Simulation summary

PBEsol predicts that orthorhombic GaAl2Sb3 (space group Imm2) (remark: without LO-TO splitting) has a maximum zone-center phonon frequency (no LO-TO splitting) of 313 1/cm. PBEsol predicts that orthorhombic Mo2TaNbC4 (space group Pmm2) (remark: without LO-TO splitting) has a maximum zone-center phonon frequency (no LO-TO splitting) of 668 1/cm. PBEsol predicts that TiMoPtAl (space group Pmmm) (remark: without LO-TO splitting) has a maximum zone-center phonon frequency (no LO-TO splitting) of 344 1/cm. PET-OMAD-S (machine-learned potential) predicts that Pb3ZnSn2Te6 (space group Amm2) (on the lattice of Pb3CdSn2Te6) (remark: without LO-TO splitting) has a maximum zone-center phonon frequency (no LO-TO splitting) of 131 1/cm. PET-OMat-S (machine-learned potential) gives tetragonal Ga2GeS (space group I-42d) (under 4 GPa) (remark: without LO-TO splitting) a maximum zone-center phonon frequency (no LO-TO splitting) of 300 1/cm. PET-OMat-S (machine-learned potential) gives tetragonal Mg4PdTl (space group I422) (remark: without LO-TO splitting) a maximum zone-center phonon frequency (no LO-TO splitting) of 243 1/cm. PET-MAD-S 1.6 (machine-learned potential) predicts that trigonal Mo2RuAl9 (space group P312) (remark: without LO-TO splitting) has a maximum zone-center phonon frequency (no LO-TO splitting) of 381 1/cm. optPBE-vdW predicts that Pt2Se3Te (space group P3m1) (at 2 GPa) (remark: without LO-TO splitting) has a maximum zone-center phonon frequency (no LO-TO splitting) of 205 1/cm. PBEsol gives hexagonal NiCu2Sn2 (space group P-6m2) (remark: without LO-TO splitting) a maximum zone-center phonon frequency (no LO-TO splitting) of 249 1/cm. PBEsol gives trigonal GeSi6C (space group P3m1) ((0001) plane strained biaxially by +0.5%) (remark: without LO-TO splitting) a maximum zone-center phonon frequency (no LO-TO splitting) of 629 1/cm. HSE06 predicts that Al3N2Sb (space group P3m1) (remark: without LO-TO splitting) has a maximum zone-center phonon frequency (no LO-TO splitting) of 758 1/cm. Measurements on BiNbO4 (Pnna) find a highest zone-centre phonon of 894 cm⁻¹ (powder, Raman scattering at room temperature). r2SCAN predicts that tetragonal bismuth niobate (space group I4_1/a) (remark: without LO-TO splitting) has a maximum zone-center phonon frequency (no LO-TO splitting) of 785 1/cm. PBEsol gives Fr2NbSeCl5 (space group I4mm) (+3% uniaxial strain along [001]) (remark: without LO-TO splitting) a maximum zone-center phonon frequency (no LO-TO splitting) of 332 1/cm. PBEsol gives monoclinic CsZnInBr2Cl4 (space group C2) (remark: without LO-TO splitting) a maximum zone-center phonon frequency (no LO-TO splitting) of 266 1/cm. GFN1-xTB (tight binding) predicts that monoclinic GaAl4BAs6 (space group Cm) (remark: without LO-TO splitting) has a maximum zone-center phonon frequency (no LO-TO splitting) of 536 1/cm. r2SCAN+D3(BJ)-ATM predicts that tetragonal Cs2PoBrCl5 (space group I4mm) ((100) plane strained biaxially by +3%) (remark: without LO-TO splitting) has a maximum zone-center phonon frequency (no LO-TO splitting) of 276 1/cm. PBEsol gives Hf3NbN4 (space group Pmm2) (remark: without LO-TO splitting) a maximum zone-center phonon frequency (no LO-TO splitting) of 583 1/cm. PBEsol gives orthorhombic Fr3CsPt2H4 (space group Amm2) ((100) plane strained biaxially by -1.5%) (remark: without LO-TO splitting) a maximum zone-center phonon frequency (no LO-TO splitting) of 1996 1/cm. MACE-MPA-0 (machine-learned potential) predicts that tetragonal Sr2NbO4 (space group I4/mmm) (under 10 GPa) (remark: without LO-TO splitting) has a maximum zone-center phonon frequency (no LO-TO splitting) of 670 1/cm. SevenNet-l3i5 (machine-learned potential) predicts that Ta2V3C2N3 (space group P3m1) (remark: without LO-TO splitting) has a maximum zone-center phonon frequency (no LO-TO splitting) of 906 1/cm. PBEsol gives perovskite lanthanum yttrium oxide ((001) plane strained biaxially by -1.2%) (remark: without LO-TO splitting) a maximum zone-center phonon frequency (no LO-TO splitting) of 613 1/cm. LDA gives rhombohedral KAuH2 (space group R-3m) (remark: doubtful: it relaxed to a cell whose proportions differ from the given one's by over 8%; without LO-TO splitting) a maximum zone-center phonon frequency (no LO-TO splitting) of 2194 1/cm. rev-vdW-DF2 gives hexagonal AsTeBr (space group P6_3mc) (remark: without LO-TO splitting) a maximum zone-center phonon frequency (no LO-TO splitting) of 234 1/cm. r2SCAN+D4 gives tetragonal BaSrSbF (space group P4/nmm) (remark: without LO-TO splitting) a maximum zone-center phonon frequency (no LO-TO splitting) of 214 1/cm. BLYP gives cubic ScPdCuSn (space group F-43m) (remark: without LO-TO splitting) a maximum zone-center phonon frequency (no LO-TO splitting) of 178 1/cm. PBEsol gives monoclinic SrCaGe2TeS3 (space group Pm) (remark: without LO-TO splitting) a maximum zone-center phonon frequency (no LO-TO splitting) of 267 1/cm. PBEsol predicts that tetragonal GaAsS4 (space group I-4) (remark: without LO-TO splitting) has a maximum zone-center phonon frequency (no LO-TO splitting) of 402 1/cm. PBEsol gives tetragonal NaLiIn2Se4 (space group I-4) (remark: without LO-TO splitting) a maximum zone-center phonon frequency (no LO-TO splitting) of 291 1/cm. HSE12 predicts that tetragonal Sr4SbAs (space group P4/mmm) (remark: without LO-TO splitting) has a maximum zone-center phonon frequency (no LO-TO splitting) of 143 1/cm. HISS+SOC predicts that monoclinic BaSr2Cd2O5 (space group C2/m) (remark: without LO-TO splitting) has a maximum zone-center phonon frequency (no LO-TO splitting) of 456 1/cm. r2SCAN predicts that rhombohedral Ga4AlAs3Sb2 (space group R3m) ((10-10) plane strained biaxially by +2.4%) (remark: without LO-TO splitting) has a maximum zone-center phonon frequency (no LO-TO splitting) of 347 1/cm. PET-OMAD-S (machine-learned potential) gives tetragonal ScZrN2 (space group P4/mmm) (-1.5% uniaxial deformation along [110]) (remark: without LO-TO splitting) a maximum zone-center phonon frequency (no LO-TO splitting) of 571 1/cm.